DFT results

- CaZrP2 (R-3m): DFT-PBEsol (remark: without LO-TO splitting) top optical phonon 327 cm-1
- YZrTi2P2 (I4mm), on the lattice of ScZrTi2P2: DFT (r2SCAN) theoretical band gap 0.00 eV
- La4Pd2Zn2BC (I4/mmm, #139): DFT (r2SCAN) lowest optical phonon at the zone centre (negative if imaginary) 10.71 cm⁻¹
- ScMnAsO (P4/nmm, #129): PBEsol+DMFT largest lasting moment of a d shell in the paramagnet 3.186 μB, largest instantaneous moment of a d shell 3.433 μB
- Ti4VPd3 (P4/mmm): WC (remark: doubtful: it includes the strain energy of another functional's geometry) energy of formation -0.42 eV/atom
- magnesium hafnate (R32, #155): PBEsol+U volume 12.2 Å³/atom
- IrRhCuSi (F-43m, #216): DFT-PBEsol elastic constant C44 102.4 GPa, Drude plasma energy (mean over directions) 5.720 eV, resistivity times mean free path, ρλ (mean over directions) 11.14 10⁻¹⁶ Ω m², Poisson's ratio (Hill average) 0.347, longitudinal speed of sound in a polycrystal 5.530 km/s, transverse speed of sound in a polycrystal 2.675 km/s
- Nb5Pt (Cmmm, #65): DFT-PBEsol elastic Debye temperature 344.6 K
- CdLu2SiO6 (R-3, #148): DFT-PBEsol (remark: doubtful) hole mass (harmonic mean over directions) 1.969 m_e
- Mn2Co3Al (Cmmm): MACE-MPA-0 (machine-learned potential) volume 11.8 Å³/atom
- K2ThI2Br4 (C2/m, #12): rVV10 (remark: doubtful) hole mass (harmonic mean over directions) 0.794 m_e
- In4NAs3 (Amm2, #38), -1.5% (001) biaxial strain: MACE-MPA-0 (machine-learned potential) (remark: without LO-TO splitting) top optical phonon 413 cm-1
- CuHg2GaSe2S2 (P1, #1): DFT (r2SCAN) volume 23.6 Å³/atom
- Li3Ga (Fm-3m, #225), -3.6% biaxial strain in (110), no Poisson relaxation: DFT (r2SCAN) density of states within about 0.2 eV of the Fermi level 0.356 states/eV per atom, mean Fermi velocity 8.802 10⁵ m/s, energy relative to the unstrained cell 10.04 meV/atom, mean in-plane stress, positive in tension -3.104 GPa
- CdHg2TeSSe (P21): DFT-PBEsol volume 29.1 Å³/atom
- ZrRuFeGe (F-43m, #216): DFT (r2SCAN) (remark: without LO-TO splitting) top optical phonon 242 cm-1
- LiZnP (F-43m), at 12 GPa: rSCAN volume 13.6 Å³/atom; vs measured: LiZnP (F-43m) at ambient pressure: volume 16.08 Å³/atom (diffraction)
- Ti2GeSi (Pmma, #51): hybrid DFT (HSE06) density of states within about 0.2 eV of the Fermi level 0.242 states/eV per atom
- La3TaO7 (C2221): DFT-PBEsol lowest optical phonon at the zone centre (negative if imaginary) 23.51 cm⁻¹
- CsRbLi4AsP (Pmm2, #25): DFT-PBEsol (remark: doubtful) hole mass (harmonic mean over directions) 0.436 m_e
- dicalcium cuprate (Immm, #71), -3% uniaxial deformation along [100], cell otherwise fixed: hybrid DFT (HSE06) theoretical band gap 0.00 eV; vs measured: unstrained Ca2CuO3 (Immm): band gap 1.7 eV (electron spectroscopy)
- Na2AgI3 (Immm, #71): hybrid DFT (HSE06) theoretical band gap 3.33 eV
- Pt5Cu (P4/mmm, #123): r2SCAN+SOC energy of formation -0.05 eV/atom
- AuPt2Zn (I-4m2, #119): HISS theoretical band gap 0.00 eV